Computed values

Cu (copper) by DFT-LDA -> lattice parameter a 3.526 Å, D$_{calc}$ 9.630 g/cc, avg. NN distance r$_{NN}$ 2.493 Å, minimum distance between any two atoms 2.493 Å [measured: a = 3.615 Å (face-centered cubic, 300 K), density = 8900 kg/m³ (300 K)]
MgScGaO4 (R3m), (11-20) surface, 6.6 Å film by DFT-LDA -> ionization energy 6.19 eV